Computed values

compound; symmetry; system; method; remark; result; experiment
rock-salt CsBr; Fm3̄m, No. 225; -; PET-OMAD-S (machine-learned potential); -; mean atomic volume 46.4 Å³ per atom; -
MoSeTe; -; two-dimensional structure, two layers, turned 180°, Se over Te; LDA; -; calculated minimum vertical band gap 0.810 eV; -
ZrMoN2; P-6m2; -; PBE; -; density of states N(E) averaged over approximately E_F ± 0.4 eV 0.290 states/eV per atom; -
ordered In₀.₅Ga₀.₅S; -; two-dimensional structure, two layers, turned 180°, S over S; PBE+D3(BJ); doubtful; CBM depth below vacuum 4.29 eV; -
MnCoAs; F4̄3m, No. 216; -; optB86b-vdW; -; magnetic moment 1.00 Bohr magnetons per atom; -
NaLiTi₄O₆; P3̄m1, No. 164; 2 + 2 superlattice; PBE; doubtful: the average over energy may be far from the value at the Fermi level itself, and can even change the other way; density of states N(E) averaged over approximately E_F ± 0.4 eV 0.345 states/eV per atom; -
Pb₄MnFeSe₄Te₂; P3m1, No. 156; 1 + 1 superlattice; HSE06; -; magnetic moment 0.74 Bohr magnetons per atom; -
In₂AlGaO₆; P3̄m1, No. 164; 2 + 2 superlattice; PBE+D3; -; calculated band gap E_g 1.71 eV; -
YBiO₂Cl₂; P2₁/m, No. 11; 2 + 2 superlattice; LDA; -; "ρ_calc 6.512 g/cm3; mean distance to the closest neighbouring atom 2.450 Å; cell parameter a 7.056 Å; lattice constant b 3.781 Å; cell length c 7.661 Å; conventional unit-cell parameter β 90.36 °"; -
TaWMo₂As₄; Pmm2, No. 25; -; MS2; -; calculated band gap E_g 0.00 eV; -
LaYRh₂As₂; Imm2, No. 44; 1 + 1 superlattice; PET-OMat-S (machine-learned potential); -; E_f -1.09 eV/atom; -
Ta2NbN3; P-6; -; PBEsol; -; E_f -1.39 eV/atom; -
BN; -; two-dimensional structure, two layers, turned 180°, N over B; LDA; -; calculated minimum vertical band gap 4.527 eV; -
GaSe; -; two-dimensional structure, two layers, parallel, Se over Se; PET-OMat-S+D3(BJ) (machine-learned potential); -; interlayer binding energy of the bilayer 0.191 J/m2; -
In₂AlBN₄; P3m1, No. 156; 2 + 2 superlattice; PW91; doubtful: the gap is so narrow that the bands may be crossed or inverted; calculated band gap E_g 0.04 eV; -
WS₂; -; two-dimensional structure, two layers, turned 180°, S over W; PBE+D3(BJ); -; calculated band gap E_g 1.36 eV; -
InGaPSb; P3m1, No. 156; -; PBE+D3(BJ); -; density of states N(E) averaged over approximately E_F ± 0.4 eV 0.176 states/eV per atom; -
C; -; two-dimensional structure, two layers, parallel, C over a hollow; HSE03; doubtful; work function Φ 4.32 eV; -
Al₄P₂AsSb; I4̄, No. 82; -; RPBE+D3; doubtful; effective mass of electrons 0.27 m₀; -
FeCo2BSn; P4/mmm; -; PET-OMat-S (machine-learned potential); -; mean atomic volume 11.6 Å³ per atom; -
In₂Ga₂P₂SbAs; Pmm2, No. 25; 1 + 1 superlattice; PBE; -; E_f -0.21 eV/atom; -
WN; P6₃/mmc, No. 194; -; SevenNet-0 (machine-learned potential); -; mean atomic volume 10.4 Å³ per atom; WN (P-6m2): volume = 10.23 Å³/atom (diffraction)
ordered Hf₀.₅Zr₀.₅Co₂; F4̄3m, No. 216; 1 + 1 superlattice; r²SCAN; -; "ρ_calc 10.61 g/cm3; mean distance to the closest neighbouring atom 2.542 Å; cell parameter a 6.814 Å; average nearest-neighbor distance around Hf (CN = 16) 2.856 Å; average nearest-neighbor distance around Zr (CN = 16) 2.857 Å"; -
TaVC; P3m1; -; PBE; -; density of states N(E) averaged over approximately E_F ± 0.4 eV 0.512 states/eV per atom; -